We ran r²SCAN on NiPd2 (space group R-3m) and found that its energy of formation is 0.0 eV/atom. When FeCrBr6 (space group Fdd2) is calculated with r2SCAN+rVV10, the energy of formation is -0.9 eV/atom. When Co4F11 (space group P1) is calculated with r2SCAN+U, the energy of formation is -2.1 eV/atom. When TlPt2S3 (space group P-3m1) is calculated with r2SCAN+rVV10, the energy of formation is -0.5 eV/atom. We ran r2SCAN+rVV10 on Ba2Pb(OH)6 (space group R-3) and found that its energy of formation is -1.7 eV/atom. When Ti2ZnGa (space group P4/mmm) is calculated with r²SCAN, the energy of formation is -0.4 eV/atom. When GeAs4Te7 (space group P3m1) is calculated with optB86b-vdW, the energy of formation is 0.0 eV/atom. We ran r²SCAN on Pb2CdUO6 (space group P21/c) and found that its energy of formation is -2.1 eV/atom. We ran r²SCAN on BeTi(PO4)2 (space group C2) and found that its energy of formation is -2.7 eV/atom. We ran GGA-PBE on Zr2O3 (space group P42/nmc) and found that its energy of formation is -3.1 eV/atom. When Sr2Br3 (space group R3) is calculated with HSEsol, the energy of formation is -2.0 eV/atom. We ran r²SCAN on CsPd2F5 (space group Imma) and found that its energy of formation is -1.9 eV/atom. When NaCaSbO4 (space group P2/c) is calculated with r²SCAN, the energy of formation is -2.1 eV/atom. We ran GGA-PBEsol on ZnTe (space group F-43m) and found that its energy of formation is -0.4 eV/atom. In the lab, it shows a formation enthalpy of -119.2 kJ/mol (experimental value from handbooks). We ran r2SCAN0 on Na2BeF4 (space group I4/mmm) and found that its energy of formation is -3.2 eV/atom. We ran HSE on ScNbO4 (space group I-4m2) and found that its energy of formation is -3.2 eV/atom.